{"compound": "delta-TiH2", "method": "DFT (r2SCAN)", "mean atomic volume [Å³ per atom]": 7.1, "experimental value": "volume = 7.42 Å³/atom (diffraction)"}
{"compound": "TaGa2", "space_group": "No. 63", "method": "DFT (r2SCAN)", "mean atomic volume [Å³ per atom]": 16.0}
{"compound": "Ag8Ga7SbTe8S8", "space_group": "No. 1", "method": "HSEsol", "mean atomic volume [Å³ per atom]": 25.4}
{"compound": "KClO2", "space_group": "No. 63", "method": "DFT (r2SCAN)", "mean atomic volume [Å³ per atom]": 17.9, "experimental value": "volume = 18.07 Å³/atom (293 K, diffraction)"}
{"compound": "ZnIn2SnSb4", "space_group": "No. 7", "method": "r2SCAN+rVV10", "mean atomic volume [Å³ per atom]": 32.9}
{"compound": "NiSi8As8S7", "space_group": "No. 1", "method": "r2SCAN+rVV10", "mean atomic volume [Å³ per atom]": 22.0}
{"compound": "MgZr4C3", "space_group": "No. 194", "method": "DFT (r2SCAN)", "mean atomic volume [Å³ per atom]": 16.2}
{"compound": "Pr6SiP4", "space_group": "No. 63", "method": "r2SCAN+rVV10", "mean atomic volume [Å³ per atom]": 27.7}
{"compound": "CaMg2P2", "space_group": "No. 164", "method": "DFT (r2SCAN)", "mean atomic volume [Å³ per atom]": 21.5}
{"compound": "Ba4BiAu7F32", "space_group": "No. 1", "method": "DFT (r2SCAN)", "mean atomic volume [Å³ per atom]": 16.7}
{"compound": "PbGe3Te4", "space_group": "No. 221", "method": "r2SCAN+rVV10", "mean atomic volume [Å³ per atom]": 28.5}
{"compound": "LiSrAl3N4", "space_group": "P-1", "method": "DFT (r2SCAN)", "mean atomic volume [Å³ per atom]": 11.5}